C11H7O3Re (P-1): theory against experiment

Volume
- calculated, r²SCAN+rVV10: 10.8 Å³/atom
- expt.: 11.49 Å³/atom (150 K, diffraction)